orthorhombic GaAl2P3 (C222), biaxial ε_∥ = -3%, (010) plane by GFN1-xTB (tight binding) => volume 21.0 Å³/atom
In2PN (R3m), at 1 GPa by PET-MAD-S 1.6 (machine-learned potential) => volume 20.1 Å³/atom
rhombohedral Ga3AlP4 (R3m) by PET-OMat-S (machine-learned potential) => volume 20.9 Å³/atom
rock-salt GeS (Fm-3m) by PBEsol => volume 19.0 Å³/atom; vs observed: GeS (Pnma): volume 20.48 Å³/atom (diffraction)
monoclinic K2S2O4ClF (Pm) by LDA (remark: doubtful: it relaxed to a cell whose proportions differ from the given one's by over 8%) => volume 16.7 Å³/atom
cubic FeSb3 (Im-3), [111] axis strained uniaxially by -2.4% by PBE => volume 24.0 Å³/atom
orthorhombic Pb3Si5 (Pmm2), biaxial ε_∥ = -2%, (001) plane by PBE => volume 27.0 Å³/atom
tetragonal Ta3W2Cr3N4 (P4mm), biaxial ε_∥ = +2.4%, (001) plane by r²SCAN => volume 11.6 Å³/atom